DFT results

Compound & Symmetry & System & Method & Remark & Result & experimental value \\
\hline
intermetallic Au$_{2}$ZnGa$_{3}$ & P-4m2 & - & DFT (r2SCAN) & - & volume 19 A^3/atom & - \\
Cs2SiF6 & Fm-3m & +2% biaxial strain in the (111) plane, other dimensions held & evGW0@PBEsol & - & calculated lowest direct band-gap energy E$_{dir}$ 11.30 eV & - \\
TiPdGe (titanium palladium germanide) & P-6m2 & - & hybrid DFT (HSE06) & - & incompressibility 166 GPa & - \\
Sr2Ca2Sb2Te & I4/mmm & - & hybrid DFT (HSE06) & - & crystallographic density D$_{x}$ 3.824 g cm⁻³; mean NN distance 3.050 Å; cell parameter a 5.600 Å; unit-cell edge length c 17.35 Å; average of the 4 shortest interatomic distances from the Te site 2.800 Å & - \\
Cu$_{2}$TeSe$_{6}$ & P-31m & - & hybrid DFT (HSE06) & - & second-order elastic constant C$_{44}$ 16.48 GPa; Poisson's ratio ν$_{H}$ in the Hill approximation 0.395; longitudinal wave velocity of the polycrystalline aggregate 3.884 km s⁻¹; polycrystalline transverse sound velocity 1.619 km s⁻¹; Debye characteristic temperature from elastic data 199.6 K & - \\
zinc-blende CdS & - & +2.25% [110]/[001] shear strain & hybrid DFT (HSE06) & - & calculated lowest direct band-gap energy E$_{dir}$ 2.050 eV; m$_{h}$* (harmonic average over directions) 0.369 m_0; strain energy 1.132 meV/atom; tangential stress 0.624 GPa & unstrained CdS (P63mc): hole mass = 0.8 m_e (300 K); unstrained CdS (zincblende, F-43m): band gap = 2.4 eV (300 K, direct) \\
Sr$_{2}$GeTe$_{4}$ & P2$_{1}$/m & - & r2SCAN+SOC & - & calculated lowest direct band-gap energy E$_{dir}$ 0.604 eV & - \\
intermetallic PtCoNi & P3m1 & - & N12 & - & density of states within about 0.2 eV of the Fermi energy 1.217 states/eV per atom; spin polarisation of the electronic states near the Fermi level -68.38 %; maximum spin magnetic moment on a single atom 1.778 μB & - \\
PbMg3SrN4 & Cm & +1.5% [001] uniaxial strain & DFT (r2SCAN) & - & volume 15 A^3/atom & - \\
intermetallic BaSr$_{4}$La & Amm2 & - & DFT-PBEsol & - & E$_{form}$ 0.1 eV atom⁻¹ & - \\
Zr$_{4}$C$_{2}$PSe & P-6m2 & - & DFT (r2SCAN) & - & volume 16 A^3/atom & - \\
Y$_{6}$MoO$_{12}$ (yttrium molybdenum oxide) & R-3 & - & r2SCAN+D3(BJ) & - & calculated VBM–CBM gap 2.6 eV & - \\
Li$_{3}$PSe$_{4}$ & Pmn2$_{1}$ & (010)-plane biaxial strain: -2.4%, cell clamped out of plane & rMS-RPBEl & doubtful & CBM effective mass 0.66 m_0 & - \\
intermetallic Mn$_{3}$Pt & Pm-3n & all spins aligned parallel & TM & - & net spin moment 1.1 μB per atom & - \\
HfPt$_{2}$Se$_{6}$ (hafnium platinum selenide) & C2/m & - & GLLB-SC & - & CBM effective mass 0.60 m_0 & - \\
Pb$_{2}$MgSeTe$_{2}$ & I4/mmm & using the Pb$_{2}$CdSeTe$_{2}$ cell parameters & DFT (LDA) & - & calculated VBM–CBM gap 0.2 eV & - \\
SnCl$_{3}$Br & Pmn2$_{1}$ & pressurized to 0.5 GPa & HSE06+D3 & - & cell parameter a 7.789 Å; lattice parameter b 6.753 Å; unit-cell edge length c 6.388 Å; crystallographic density D$_{x}$ 3.014 g cm⁻³; mean NN distance 2.319 Å; minimum distance from Cl to its nearest neighbors 2.292 Å & - \\
Fe$_{2}$TeS$_{6}$ & P4$_{2}$/mnm & pressurized to 20 GPa & DFT (r2SCAN) & - & relative change in volume ΔV/V$_{0}$ -20.10 % & - \\
YLuLa$_{2}$O$_{6}$ (yttrium lutetium lanthanum oxide) & P-3m1 & - & DFT (r2SCAN) & doubtful & m$_{h}$* (harmonic average over directions) 4.387 m_0 & - \\
MgNb$_{2}$S$_{4}$ (magnesium niobium sulfide) & Imm2 & pressurized to 4 GPa & SG4 & - & Hill-averaged shear modulus G$_{H}$ 33.84 GPa; isotropic Young's modulus in the Voigt–Reuss–Hill (VRH) scheme 92.29 GPa; Poisson's ratio ν$_{H}$ in the Hill approximation 0.364; longitudinal wave velocity of the polycrystalline aggregate 5.819 km s⁻¹; polycrystalline transverse sound velocity 2.694 km s⁻¹ & - \\
Ni2Fe & P2/m & - & DFT (r2SCAN) & - & calculated VBM–CBM gap 0.0 eV & - \\
Mn$_{2}$CoSi$_{3}$ (manganese cobalt silicide) & Cmmm & - & DFT (r2SCAN) & not the ground state & volume 13 A^3/atom & - \\
Ta4AlPb & I422 & - & PET-OMAD-S (machine-learned potential) & - & incompressibility 166 GPa & - \\
Cr7Ru & I4/mmm & - & LDA (VWN) & doubtful: a missing or small moment may come from starting with too little spin, or none & net spin moment 0.0 μB per atom & - \\
intermetallic EuHg & Pm-3m & relaxed from the CsCl structure type & PBEsol+SOC & - & density of states within about 0.4 eV of the Fermi energy 2.676 states/eV per atom; maximum spin magnetic moment on a single atom 6.527 μB; largest absolute orbital contribution to an atom's magnetic moment 0.339 μB & - \\
intermetallic Ta$_{5}$CuAl$_{4}$ & P4/mmm & - & SevenNet-l3i5 (machine-learned potential) & - & volume 16 A^3/atom & - \\
B2Ba2CuO6 & R-3m & - & SOGGA & - & density of states within about 0.4 eV of the Fermi energy 0.203 states/eV per atom; spin polarisation of the electronic states near the Fermi level -85.77 %; maximum spin magnetic moment on a single atom 0.648 μB & - \\
InGa$_{2}$Al$_{4}$N$_{7}$ (indium gallium aluminum nitride) & R3m & - & PET-MAD-S 1.6 (machine-learned potential) & - & volume 11 A^3/atom & - \\
RbPaF$_{6}$ (rubidium protactinium fluoride) & Cmme & pressurized to 7.5 GPa & rVV10 & - & volume 15 A^3/atom & RbPaF6 (Cmme) at ambient pressure: volume = 17.73 Å³/atom (diffraction) \\
intermetallic TiTaRu$_{2}$Ga$_{4}$ & P4mm & - & AM05 & doubtful: it includes the strain energy of another functional's geometry & E$_{form}$ -0.3 eV atom⁻¹ & - \\
VIrRhCo & Pmmm & at 2 GPa & DFT (r2SCAN) & - & first-shell Co bond distance (max.) 2.645 Å; relative change in volume ΔV/V$_{0}$ -0.668 % & - \\
HfZr2S2Se4 & P3m1 & - & r2SCAN+D3(BJ) & doubtful: two programs disagree under rev-vdW-DF2 & calculated VBM–CBM gap 0.6 eV & - \\